LiScSi [F-43m] / r2SCAN / shear modulus: 32 GPa / Young's modulus: 82 GPa
BN [R3m] / r2SCAN+rVV10 / density: 3.51 g/cm³ / energy above competing phases: 34 meV/atom / cohesive energy: 6.92 eV/atom; vs experiment: BN (cubic (c-BN), F-43m): density = 3.49 g/cm³; BN (phase not stated): cohesive energy = 6.68 eV per atom (bulk 3D crystal)
cubic ScZr3N [No. 221] / r2SCAN / formation energy: -0.77 eV per atom
triclinic Cs2Mo2O7 [No. 2] / r2SCAN / volume: 22.0 Å³ per atom; vs experiment: Cs2Mo2O7 (P21/c): volume = 19.39 Å³/atom (293 K, diffraction)